Crystal & Space group & Case & Method & Remark & Result & lab value \\
\hline
hexagonal GaN & - & (Li$_{Ga}$–Li$_{i}$) defect complex, charge -1, Cs symmetry, local vibrational mode: the 2nd highest of 9 found about its light atoms, mainly a stretch of N-Li & r2SCAN & further local modes may be missing; may lie within the host's longitudinal optical band & mode kinetic energy fraction on N at 1.90 Å from the defect's Li 0.52; E$_{kin}$(atom)/E$_{kin}$(mode) for the defect Li farther from its nearest N 0.14; mode kinetic energy fraction on N at 1.85 Å from the defect's Li 0.08 & - \\
amorphous phase of In-Ga-Zn-O with 4:2:3 cation stoichiometry & - & O atom (neighbours Zn at 1.99 Å (which has 4 O), In at 2.20 Å (5 O), In at 2.21 Å (6 O), In at 2.28 Å (6 O)), defect-free, quenched sample 4, 1 eV broadening, energy scale calibrated to ZnO's measured peak & LAK with a full core hole on r2SCAN geometries & not checked against measurements; a learned potential made the glass & O K-edge XANES peak height (absolute cross section, peak 1 of 3) 0.88 Mb; oxygen K-edge photoabsorption cross section at peak 2 of 3 1.02 Mb; O K-edge XANES peak cross-section (peak 3 of 3) 0.52 Mb & - \\
Mo & Im$\bar{3}$m & freestanding (110) thin film (t = 0.22 nm), 1 atomic layer & PBEsol on rescaled r2SCAN geometries & this method missed its lab check on elements' work functions; the relaxation wasn't fully converged & electron work function 5.19 eV & - \\
amorphous SiO2 with 4.1 OH per nm² & - & bis(2,4-dimethylpentadienyl)ruthenium adsorbed on a full inhibitor layer of bis(dimethylamino)dimethylsilane (bound by SiMe2(NMe2)2 + H* → SiC4H12N* + C2H7N; 2.1 per nm²), 1.45 nm² cell & transition-state theory on r2SCAN+rVV10 & not checked against measurements; one patch of a glass that a learned potential made; the slab has a lower form; with estimated vibrations & Arrhenius activation energy of molecular desorption at 250 °C 0.76 eV; log10 of the frequency factor for molecular desorption in s⁻¹ at 250 °C 18.9; log10[k$_{des}$,mol (s⁻¹)] at 150 °C 9.9; log10[k$_{des}$,mol (s⁻¹)] at 250 °C 11.6; log10[k$_{des}$,mol (s⁻¹)] at 350 °C 12.8 & - \\
product complex of the gas-phase oxygen transfer MoO2Cl2 + CO → MoOCl2 + CO2 & - & singlet & ωB97M-V//ωB97X-D3(BJ) & not checked against measurements; spin-contaminated & relative enthalpy ΔH at 298 K (isolated reactants taken as zero) 43.8 kJ mol⁻¹ & - \\
beta-Si$_3$N$_4$ & - & (O$_{N}$–P$_{Si}$) defect complex, charge -2, on the N site with 3 Si at 1.73 Å, atom: Si with 1 O at 1.63 Å and 3 N at 1.73 to 1.75 Å, 1.6 Å from the defect & HSE06 ΔSCF on r2SCAN geometries & such values missed their lab check; the frozen core may make Si's shifts 10 to 20% too large & Si 2p core-level shift relative to the perfect crystal -0.50 eV & - \\
Pd$_2$Si & P$\bar{6}$2m & free-standing [0001] NW (diameter 0.56 nm), 6 atoms per repeat, as Pd4Si2, 300 K, current along the wire & PBEsol on rescaled r2SCAN geometries & not checked against measurements; partly reconstructed from the ideal cut & conductance in the ballistic limit 4.51 G₀; specific ballistic conductance G$_b$/A 1.46 ×10¹⁵ S/m²; per-area ballistic conductance ratio (G/A)/(G/A)_bulk 3.06; fraction of bulk conductivity at the same constant scattering time 4.24 & - \\
hexagonal La2O3 & P-3m1 & vacancy of O next to interstitial H, charge -2, spin 3/2, on the O site with 4 La at a mean 2.39 Å, about C3v symmetry, nucleus: La with 1 H at 2.33 Å and 6 O at 2.37 to 2.90 Å, 3.78 Å from the atom with the most spin, mean of 3 alike & PBEsol on HSE06 geometries & the ground state is unsure & spin density integrated over the atom's Voronoi cell 0.302 electrons & - \\
H interstitial in 2:1:3 (In:Ga:Zn) amorphous In-Ga-Zn oxide & - & Fermi level at the conduction band minimum, against ½H2 & DD-PBE0 & a learned potential made the glass; not checked against measurements & standard deviation across samples of the minimum formation energy over all sites, charge +1 0.16 eV; standard deviation across samples of the formation energy at the most stable site in charge state -1 (hydride only for charge -1) 0.14 eV & - \\
the gas-phase dissociative ionization e⁻ + AlMe2(acac) → AlMe(acac)⁺ + CH3 + 2 e⁻ & - & acac: acetylacetonato & r2SCAN-D4//ωB97X-D3(BJ) & not checked against measurements & thermodynamic energy threshold E$_{thr}$ at 0 K 8.48 eV & - \\
a-InGaZnO$_4$ at a low density of 5.53 g/cm³ & - & Ga atom (bonded to 4 O; 3.02 Å from the defect) at interstitial H (charge +1; as a hydroxyl; nearest metals In at 2.5 Å, Zn at 2.6 Å, In at 2.6 Å, Zn at 2.7 Å and Ga at 2.9 Å) & LAK on r2SCAN geometries & such values missed their lab check; a learned potential made the glass; includes a lasting rearrangement of the glass & ⁷¹Ga QCC (C_Q) 19.5 MHz & - \\
decomposition of chemisorbed or physisorbed CH$_3$CHCH$_2$ to surface-bound CH$_3$CHCH and H on Co/Si-terminated CoSi$_2$(110) & - & - & RPBE//rev-vdW-DF2 & the barrier may be too low, as DFT didn't follow the whole path & E$_{TS}$ − E$_{IS}$, with the adsorbed reactant as initial state 1.07 eV; saddle-point energy with respect to the gaseous reactant 0.46 eV & - \\
clean Si(001)-(2×1) & - & reaction SiH2Cl2(g) → SiHCl2* + H* (dissociative adsorption; SiHCl2 goes to the P atom and H to the Si atom) at the two atoms of one dimer (bare Si and bare P), 2.36 nm² cell & rev-vdW-DF2//r2SCAN+rVV10 & r2SCAN+rVV10 missed its lab check on barriers; a lower path may exist & E$_a$ (relative to the adsorbed state) 0.55 eV; transition-state energy relative to the separated reactants 0.08 eV; reverse activation energy 1.56 eV; overall energy barrier (largest rise from any state to a later one) 0.55 eV & - \\
rutile NiF2 & P42/mnm & - & r2SCAN+rVV10//rev-vdW-DF2 & not checked against measurements; open d shells are described poorly without a U & E$_f$ -2.31 eV/atom & formation enthalpy = -651 kJ/mol (298 K, thermochemical tables) \\
CO on CoAl(110) with mixed Al/Co termination & - & 0.91 nm² cell & RPBE//rev-vdW-DF2 & not checked against measurements; at best metastable in rev-vdW-DF2; a forced packing, past saturation & average adsorption energy per adsorbate at a coverage of 15.4 nm⁻² (negative if bound) -0.35 eV & - \\
decomposition of chemisorbed or physisorbed CH$_3$CH$_2$CH to surface-bound CH$_3$CH$_2$C and H on Co/Si-terminated CoSi(100) & - & - & optB88-vdW//rev-vdW-DF2 & not checked against measurements & ΔE$_r$ (each adsorbed species calculated separately) 0.23 eV & - \\